In experiments on SeCl4 (C2/c), the volume is 27.18 Å³/atom (diffraction). PBE predicts that SeCl4 (C2/c) (remark: it relaxed far from the starting structure) has a mean atomic volume of 36.1 Å^3/atom.
Measurements on CaCuP2O7 (P21/c) find a volume of 11.77 Å³/atom (diffraction). r2SCAN+U predicts that CaCuP₂O₇ (P2₁/c) has a mean atomic volume of 11.8 Å^3/atom.